{"compound": "InAu6O8", "space_group": "Fm-3m, #225", "method": "MACE-MPA-0 (machine-learned potential)", "longitudinal speed of sound in a polycrystal [km/s]": 3.614, "transverse speed of sound in a polycrystal [km/s]": 1.075, "elastic Debye temperature [K]": 141.9}
{"compound": "IrGe", "space_group": "F-43m, #216", "method": "r2SCAN", "longitudinal speed of sound in a polycrystal [km/s]": 3.832, "transverse speed of sound in a polycrystal [km/s]": 1.155, "elastic Debye temperature [K]": 143.0, "measured": "IrGe (Pnma): Debye temperature 160 K (polycrystal, calorimetric, T^3 term of normal-state low-temperature heat capacity)"}
{"compound": "bcc hafnium metal", "method": "CHGNet 0.3.0 (machine-learned potential)", "remark": "doubtful: the cell is unstable against strain in DFT", "longitudinal speed of sound in a polycrystal [km/s]": 3.169, "transverse speed of sound in a polycrystal [km/s]": 1.197, "elastic Debye temperature [K]": 144.3, "measured": "Hf (P63/mmc): longitudinal speed of sound 3671 m/s, Debye temperature 252 K (99.96% purity); Hf (hcp, P63/mmc): transverse speed of sound 2000 m/s"}
{"compound": "Y4NO3", "space_group": "Pm-3m, #221", "method": "SevenNet-l3i5 (machine-learned potential)", "longitudinal speed of sound in a polycrystal [km/s]": 6.850, "transverse speed of sound in a polycrystal [km/s]": 3.534, "elastic Debye temperature [K]": 485.6}
{"compound": "HgNi2Co", "space_group": "P4/mmm, #123", "system": "at the lattice parameters of CoNi2Zn", "method": "PBEsol", "longitudinal speed of sound in a polycrystal [km/s]": 6.028, "transverse speed of sound in a polycrystal [km/s]": 2.797, "elastic Debye temperature [K]": 422.5}
{"compound": "PdNiCo2", "space_group": "P21/m, #11", "method": "PBEsol", "longitudinal speed of sound in a polycrystal [km/s]": 5.869, "transverse speed of sound in a polycrystal [km/s]": 3.095, "elastic Debye temperature [K]": 455.0}
{"compound": "Tl7Pt3", "space_group": "Im-3m, #229", "method": "MACE-MPA-0 (machine-learned potential)", "longitudinal speed of sound in a polycrystal [km/s]": 2.294, "transverse speed of sound in a polycrystal [km/s]": 1.073, "elastic Debye temperature [K]": 123.2}
{"compound": "Rh5Fe2Si", "space_group": "Pbam, #55", "method": "r2SCAN", "longitudinal speed of sound in a polycrystal [km/s]": 6.068, "transverse speed of sound in a polycrystal [km/s]": 3.206, "elastic Debye temperature [K]": 450.4}
{"compound": "Ag3Zr", "space_group": "Pm-3m, #221", "system": "at the lattice parameters of VAg3", "method": "PET-OMat-S (machine-learned potential)", "longitudinal speed of sound in a polycrystal [km/s]": 4.341, "transverse speed of sound in a polycrystal [km/s]": 1.520, "elastic Debye temperature [K]": 197.7}
{"compound": "BiAuAs", "space_group": "P213, #198", "method": "PET-OMAD-S (machine-learned potential)", "longitudinal speed of sound in a polycrystal [km/s]": 3.158, "transverse speed of sound in a polycrystal [km/s]": 1.397, "elastic Debye temperature [K]": 163.8}
{"compound": "Ir7Fe", "space_group": "Fm-3m, #225", "method": "MACE-MPA-0 (machine-learned potential)", "remark": "not the ground state", "longitudinal speed of sound in a polycrystal [km/s]": 5.681, "transverse speed of sound in a polycrystal [km/s]": 3.237, "elastic Debye temperature [K]": 441.9}
{"compound": "ReMnB8", "space_group": "P2/m, #10", "method": "PBEsol", "longitudinal speed of sound in a polycrystal [km/s]": 9.165, "transverse speed of sound in a polycrystal [km/s]": 5.679, "elastic Debye temperature [K]": 945.0}
{"compound": "Ru4Co2MnNi", "space_group": "Amm2", "method": "r2SCAN", "remark": "doubtful", "longitudinal speed of sound in a polycrystal [km/s]": 5.943, "transverse speed of sound in a polycrystal [km/s]": 3.273, "elastic Debye temperature [K]": 468.8}
{"compound": "Sr6SnSiNF", "space_group": "F-43m", "method": "PET-MAD-S 1.6 (machine-learned potential)", "longitudinal speed of sound in a polycrystal [km/s]": 4.417, "transverse speed of sound in a polycrystal [km/s]": 2.725, "elastic Debye temperature [K]": 296.1}
{"compound": "AuAgV6", "space_group": "Pm-3, #200", "method": "PET-MAD-S 1.6 (machine-learned potential)", "longitudinal speed of sound in a polycrystal [km/s]": 5.213, "transverse speed of sound in a polycrystal [km/s]": 2.401, "elastic Debye temperature [K]": 331.7}
{"compound": "Y3Tl", "space_group": "Pm-3m", "method": "PET-OMat-S (machine-learned potential)", "longitudinal speed of sound in a polycrystal [km/s]": 3.399, "transverse speed of sound in a polycrystal [km/s]": 1.881, "elastic Debye temperature [K]": 203.0}
{"compound": "MgMo5S8", "space_group": "F-43m", "method": "MACE-MPA-0 (machine-learned potential)", "longitudinal speed of sound in a polycrystal [km/s]": 5.703, "transverse speed of sound in a polycrystal [km/s]": 2.133, "elastic Debye temperature [K]": 274.8}
{"compound": "PdF2", "space_group": "Pa-3", "method": "PET-OMAD-S (machine-learned potential)", "longitudinal speed of sound in a polycrystal [km/s]": 4.723, "transverse speed of sound in a polycrystal [km/s]": 1.909, "elastic Debye temperature [K]": 279.8}
{"compound": "AgRh6Co", "space_group": "P4/mmm, #123", "method": "PBEsol", "remark": "not the ground state", "longitudinal speed of sound in a polycrystal [km/s]": 5.810, "transverse speed of sound in a polycrystal [km/s]": 3.114, "elastic Debye temperature [K]": 434.1}
{"compound": "CoPbNaH6", "space_group": "F-43m, #216", "method": "MACE-MPA-0 (machine-learned potential)", "longitudinal speed of sound in a polycrystal [km/s]": 3.293, "transverse speed of sound in a polycrystal [km/s]": 1.443, "elastic Debye temperature [K]": 220.6}
{"compound": "hcp metallic lithium", "space_group": "P63/mmc, #194", "method": "LDA", "longitudinal speed of sound in a polycrystal [km/s]": 6.536, "transverse speed of sound in a polycrystal [km/s]": 3.549, "elastic Debye temperature [K]": 442.9, "measured": "Debye temperature 355 K (hcp, calorimetric, low-temperature limit); Li (Im-3m): longitudinal speed of sound 5.27 km/s (polycrystal, 295 K, ultrasonic pulse-echo), transverse speed of sound 2.29 km/s (polycrystal, 295 K, ultrasonic pulse-echo)"}
{"compound": "AlCoRu2", "space_group": "P4/mmm, #123", "method": "r2SCAN", "longitudinal speed of sound in a polycrystal [km/s]": 6.510, "transverse speed of sound in a polycrystal [km/s]": 3.624, "elastic Debye temperature [K]": 511.6}
{"compound": "Sc6Mg2O", "space_group": "Fm-3m, #225", "method": "MACE-MPA-0 (machine-learned potential)", "longitudinal speed of sound in a polycrystal [km/s]": 6.215, "transverse speed of sound in a polycrystal [km/s]": 3.279, "elastic Debye temperature [K]": 394.9}
{"compound": "AlNi2Pd", "space_group": "P4/mmm, #123", "method": "r2SCAN", "longitudinal speed of sound in a polycrystal [km/s]": 6.031, "transverse speed of sound in a polycrystal [km/s]": 3.206, "elastic Debye temperature [K]": 463.1}
{"compound": "trimanganese silicide (Mn3Si)", "space_group": "Pm-3n, #223", "method": "MACE-MPA-0 (machine-learned potential)", "longitudinal speed of sound in a polycrystal [km/s]": 6.429, "transverse speed of sound in a polycrystal [km/s]": 3.811, "elastic Debye temperature [K]": 563.0}
{"compound": "HfPbSe3", "space_group": "Pm-3m, #221", "method": "SevenNet-0 (machine-learned potential)", "longitudinal speed of sound in a polycrystal [km/s]": 3.643, "transverse speed of sound in a polycrystal [km/s]": 1.525, "elastic Debye temperature [K]": 169.2}
{"compound": "BiCs2F6", "space_group": "Fm-3m, #225", "method": "SevenNet-0 (machine-learned potential)", "longitudinal speed of sound in a polycrystal [km/s]": 1.747, "transverse speed of sound in a polycrystal [km/s]": 0.881, "elastic Debye temperature [K]": 100.8}
{"compound": "FeTi2S4", "space_group": "Fd-3m", "method": "SevenNet-l3i5 (machine-learned potential)", "remark": "not the ground state", "longitudinal speed of sound in a polycrystal [km/s]": 5.640, "transverse speed of sound in a polycrystal [km/s]": 1.950, "elastic Debye temperature [K]": 252.4}
{"compound": "L12 Pt3V", "method": "MACE-MPA-0 (machine-learned potential)", "longitudinal speed of sound in a polycrystal [km/s]": 4.850, "transverse speed of sound in a polycrystal [km/s]": 2.579, "elastic Debye temperature [K]": 347.0}
{"compound": "NbCoNiAl", "space_group": "F-43m", "method": "LDA", "remark": "doubtful", "longitudinal speed of sound in a polycrystal [km/s]": 5.920, "transverse speed of sound in a polycrystal [km/s]": 2.266, "elastic Debye temperature [K]": 329.5}
{"compound": "GaZnTi6", "space_group": "Pm-3, #200", "method": "PET-OMat-S (machine-learned potential)", "longitudinal speed of sound in a polycrystal [km/s]": 6.108, "transverse speed of sound in a polycrystal [km/s]": 3.511, "elastic Debye temperature [K]": 458.4}
{"compound": "Co3SrO4", "space_group": "Cmmm, #65", "method": "PBEsol", "longitudinal speed of sound in a polycrystal [km/s]": 5.171, "transverse speed of sound in a polycrystal [km/s]": 2.664, "elastic Debye temperature [K]": 381.3}